formula, space group, case, theory, mean atomic volume [Å³ per atom], expt.
Bi₃Ba₅, P6₃/mcm, "ε_[1-100] = -1%, uniaxial", GGA-PBEsol, 43, -
Sb₃InO₄Se₂, Amm2, under 4 GPa pressure, PET-OMat-S (machine-learned potential), 16, -
ordered Ge₀.₅Si₀.₅O₂, P-42₁m, under biaxial strain of -1% in the (001) plane, CHGNet 0.3.0 (machine-learned potential), 9, -
Pb₃Ca, Pm-3m, -, GGA-PBEsol, 29, volume = 29.25 Å³/atom (diffraction)
2H-stannic sulfide, P-3m1, "ε_[1-100] = +0.5%, uniaxial", PBE+D3(BJ), 23, -
calcium difluoride, Fm-3m, -, PBEsol+D3(BJ), 13, volume = 13.59 Å³/atom (diffraction)
CSi₉, I-4, -, DFT-LDA, 17, -
ordered In₀.₇₅Ga₀.₂₅Se, P3m1, -, PET-OMAD-S+D3(BJ) (machine-learned potential), 26, -
paraelectric LiNbO3, R-3c, -, GGA-PBE, 11, volume = 10.29 Å³/atom (diffraction)
OsGe, P213, +0.8% biaxial strain in the (111) plane, GGA-PBE, 15, -
ordered Ga₁.₅Al₀.₅O₃, R3, -, DFT-LDA, 9, -
CoTi, P-6m2, -, GGA-PBEsol, 13, -
TlCl, Pm-3m, -, GGA-PBE, 30, volume = 29.68 Å³/atom (diffraction)
W3MoO12, P4mm, at 12 GPa, SevenNet-0 (machine-learned potential), 14, -
GaAlAsBi, I2₁2₁2₁, under biaxial strain of +2% in the (001) plane, r²SCAN, 28, -
ScCsNa₂F₆, I4/m, -, DFT-LDA, 17, -
CuScS₂, P3m1, "ε_[0001] = -1.6%, uniaxial", GGA-PBEsol, 17, unstrained CuScS2 (P3m1): volume = 18.40 Å³/atom (diffraction)
ordered Mg₀.₅Zn₀.₅O, Pm, -, rigid-ion Morse (force field), 12, -
SnPb₃O, Pm-3m, -, r2SCAN+rVV10, 25, -
B1 zinc monoxide, -, -, DFT-LDA, 9, "ZnO (P63mc): volume = 11.90 Å³/atom (298 K, diffraction)"
PbGeSi₁₄, P-42m, "ε_[001] = +0.8%, uniaxial", GFN1-xTB (tight binding), 23, -
MgSnCdO₃, Pmm2, under 12 GPa pressure, GGA-PBEsol, 12, -
zirconium silicon sulfide, P4/nmm, -, r²SCAN, 17, volume = 16.86 Å³/atom (diffraction)
willemite-II trisilicon tetranitride, -, -, DFT-LDA, 9, "Si3N4 (P63/m): volume = 10.39 Å³/atom (200 K, diffraction)"